First-principles data

crystal, space group, theory, remark, formation energy per atom [eV/atom], lab value
In6AlN7, "I-4m2, tetragonal", PET-OMAD-S (machine-learned potential), -, -0.19, -
VTaCSi, R3m, MACE-MPA-0 (machine-learned potential), -, -0.43, -
PbHg2I6, "R3m, rhombohedral", LDA, -, -0.89, -
SrHg2CO, "P3m1, trigonal", PBEsol, -, -0.13, -
HGaO2, "Pnnm, orthorhombic", r2SCAN+rVV10, doubtful: it includes the strain energy of another functional's geometry, -1.79, "HGaO2 (Pnma): formation enthalpy = -705.1 kJ/mol (powder, from solubility measurements and heat-capacity entropy)"
LiRuIn2, "Fm-3m, cubic", SevenNet-l3i5 (machine-learned potential), -, -0.16, -
MgZnO2, P3m1, PBE, -, -2.02, -
ordered InGa0.5Al0.5Se3, "P-6m2, hexagonal", r2SCAN, doubtful: it includes the strain energy of another functional's geometry, -0.61, -
ordered PdNiGe0.5Si1.5, "Pm, monoclinic", MACE-MPA-0 (machine-learned potential), -, -0.48, -
GeNb3C3Sn, "P3m1, trigonal", PET-OMat-S (machine-learned potential), doubtful: it includes the strain energy of another functional's geometry, 0.23, -
CuO, "Cmce, orthorhombic", rev-vdW-DF2, -, -0.58, "CuO (tenorite, C2/c): formation enthalpy = -37.6 kcal/mol (298 K)"
Cs2ClBr, P4/mmm, PBEsol, -, -1.95, -
WVS4, P-6m2, LDA, doubtful: it includes the strain energy of another functional's geometry, -1.22, -
W2TiVS8, "Cmm2, orthorhombic", LDA, doubtful: it includes the strain energy of another functional's geometry, -0.86, -
ordered PtS0.75SeTe0.25, "Cm, monoclinic", LDA, doubtful: it includes the strain energy of another functional's geometry, -0.33, -
ReSTe, R3m, PBE+D3(BJ), -, -0.10, -
LiCrSiO4, Pnma, PBE+U, -, -2.77, -
InB2N3, "R-3c, rhombohedral", rev-vdW-DF2, -, -0.61, -
A15 V3Ga, Pm-3n, PBEsol, -, -0.19, -
GeSi3C3Sn, "P3m1, trigonal", PBEsol+D3, doubtful: it includes the strain energy of another functional's geometry, 0.32, -
Mn6Ga5Si2, "P-62m, hexagonal", PBE, -, 0.09, -
Al3NAsSb, "P3m1, trigonal", PET-MAD-S 1.6 (machine-learned potential), -, -0.32, -
ScSbSTe2, "R3m, rhombohedral", PBE+D3(BJ), -, -0.84, -
GeScGaTe4, "R3m, rhombohedral", rev-vdW-DF2, -, -0.51, -